Simulation summary

LDA gives CaNi4O8 (R-3m) (-2.4% biaxial strain in the (0001) plane) a maximum site-projected spin moment of 1.152 Bohr magnetons. HSE06 predicts that gadolinium oxyselenide (P-3m1) has a maximum site-projected spin moment of 6.852 Bohr magnetons. PBE+U predicts that VTiMn₄O₈ (P1) has a maximum site-projected spin moment of 4.600 Bohr magnetons. rev-vdW-DF2 predicts that super-tetragonal bismuth ferrite ((001)-plane biaxial strain: +3%) has a maximum site-projected spin moment of 3.677 Bohr magnetons, a strain energy per atom of 13.11 meV atom⁻¹ and an average in-plane normal stress (+ tensile, − compressive) of 5.130 GPa. Measurements on BiFeO3 (R3c) find an ordered moment of 3.9 μB (for Fe, give or take 0.2, including the spin that spreads onto neighbouring oxygen, at 5 K, by inelastic neutron scattering, on a single crystal). r2SCAN predicts that K3NaMnCl6 (R-3c) (spins ferromagnetic) has a maximum site-projected spin moment of 4.479 Bohr magnetons. HSEsol predicts that RuTiSr₂O₆ (P4/mmm) has a maximum site-projected spin moment of 1.408 Bohr magnetons. PBEsol gives hexagonal perovskite rubidium nickel chloride ((0001)-plane biaxial strain: -2%) a maximum site-projected spin moment of 1.408 Bohr magnetons, a strain energy per atom of 3.402 meV atom⁻¹ and an average in-plane normal stress (+ tensile, − compressive) of -1.040 GPa. In experiments on unstrained RbNiCl3 (hexagonal, P63/mmc), the ordered moment is 1.5 μB (for Ni, 4.2 K). PBE+U gives PtMoK₄F₁₂ (R-3m) a maximum site-projected spin moment of 1.099 Bohr magnetons.